{"formula": "AsHoO4", "sg": "I41/amd, no. 141", "xc": "HSE", "volume per atom [Å³/atom]": 12.9}
{"formula": "Ga2S2Te", "sg": "I41md, no. 109", "xc": "r²SCAN", "volume per atom [Å³/atom]": 26.1}
{"formula": "N4Zr3", "sg": "Pnma, no. 62", "case": "no spin", "xc": "r2SCAN+rVV10", "volume per atom [Å³/atom]": 11.7, "experimental value": "N4Zr3 (I-43d): volume = 10.94 Å³/atom (diffraction)"}
{"formula": "Ge3Te4", "sg": "Pna21, no. 33", "xc": "HSEsol", "volume per atom [Å³/atom]": 30.2}
{"formula": "BiCsPb3", "sg": "I4mm, no. 107", "xc": "r2SCAN+rVV10", "volume per atom [Å³/atom]": 38.9}
{"formula": "BaNiS2", "sg": "P4/nmm, no. 129", "xc": "optB86b-vdW", "volume per atom [Å³/atom]": 21.2, "experimental value": "volume = 21.82 Å³/atom (diffraction)"}
{"formula": "Ba3WO6", "sg": "Fm-3m", "xc": "r²SCAN", "volume per atom [Å³/atom]": 17.4}
{"formula": "CaCu3Ge2", "sg": "C2/m", "xc": "r²SCAN", "volume per atom [Å³/atom]": 16.6}
{"formula": "As2O5", "sg": "P212121, no. 19", "xc": "r2SCAN+rVV10", "volume per atom [Å³/atom]": 12.1, "experimental value": "volume = 12.07 Å³/atom (diffraction)"}
{"formula": "Co3Li4Nb2O16Ti3", "sg": "Cm, no. 8", "xc": "r2SCAN+U", "volume per atom [Å³/atom]": 10.6}
{"formula": "In3Se2Te2", "sg": "R-3m, no. 166", "xc": "rev-vdW-DF2", "volume per atom [Å³/atom]": 28.3}
{"formula": "GePr5Si2", "sg": "I4/mcm, no. 140", "xc": "GGA-PBEsol", "volume per atom [Å³/atom]": 26.2}
{"formula": "Er2Ir3Sn5", "sg": "Cmc21, no. 36", "xc": "r²SCAN", "volume per atom [Å³/atom]": 20.9}
{"formula": "Cu2MgY2", "sg": "P4/mbm, no. 127", "xc": "r²SCAN", "volume per atom [Å³/atom]": 21.6, "experimental value": "volume = 21.76 Å³/atom (diffraction)"}
{"formula": "Sr2GaTaO6", "sg": "P4/mcc", "xc": "r²SCAN", "volume per atom [Å³/atom]": 12.3, "experimental value": "Sr2GaTaO6 (I4/m): volume = 12.27 Å³/atom (298 K, diffraction)"}
{"formula": "Pd5SnTe2", "sg": "Pbam, no. 55", "xc": "r²SCAN", "volume per atom [Å³/atom]": 18.5}